Computed values

hybrid DFT (HSE06) predicts that Ag₂NiO₃ (P3̄m1) has a computed E_gap of 0.0 eV. hybrid DFT (HSE06) predicts that CoPt5P (P4/mmm) has a computed E_gap of 0.0 eV. DFT (r2SCAN) gives ScZr₂NiAu₂Al₃ (Amm2) a computed E_gap of 0.0 eV. hybrid DFT (HSE06) predicts that CaCo₂C₂ (I4/mmm) has a computed E_gap of 0.0 eV. hybrid DFT (HSE06) predicts that Y₂MgIrO₆ (R3) has a computed E_gap of 1.5 eV. hybrid DFT (HSE06) predicts that MnAlPaO5 (C2/c) has a computed E_gap of 3.3 eV. r2SCAN+U+rVV10 predicts that TlAgCo2Cl6 (C2/c) has a computed E_gap of 2.5 eV. hybrid DFT (HSE06) predicts that SrSnO₃ (strontium stannate) (Cmcm) has a computed E_gap of 4.1 eV. Experimentally, SrSnO3 (Pnma) has a band gap of 3.88 eV (powder, optical absorption edge).